First-principles data

Hg₂P₂O₇·2H₂O (P1̄, #2) / r2SCAN+rVV10 / volume 11 Å³ per atom [measured: volume = 11.19 Å³/atom (diffraction)]
Rh₃LiH₈ (Pm3̄m, #221) / GGA-PBEsol / volume 7 Å³ per atom
SbF3 (Pnma) / the Bethe-Salpeter equation (on r2SCAN's bands) / Bethe-Salpeter binding energy Eb of the first singlet exciton 1.120 eV / first bright exciton energy above S1 221 meV / total oscillator strength of the lowest bright exciton 9.12 per nm³ / lowest bright exciton oscillator strength for optimally polarised light 27.4 per nm³ / E(S1) − E(T1) 1184.0 meV
MgPbF₆ (R3̄, #148) / r²SCAN / high-frequency dielectric constant 2.36
GaCoIr₂ (Fm3̄m, #225) / r²SCAN / maximum local magnetic moment 2.07 μ_B / magnetization 0.57 T / absolute spin polarisation at the Fermi level 65 % / energy change from FM to the most stable non-FM ordering 57 meV per magnetic atom
Cu₄MgCa (F4̄3m, #216) / r²SCAN / volume 15 Å³ per atom
Pd₂CaSrN₂ (Pmmm, #47) / r2SCAN+rVV10 / magnetization M 0.0 μB per atom
Al₂Tc₂Si (P3̄m1, #164) / r²SCAN / calculated density 5.86 g/cm3 / atomisation energy per atom 5.11 eV per atom / density of states at the Fermi level 0.734 per eV per atom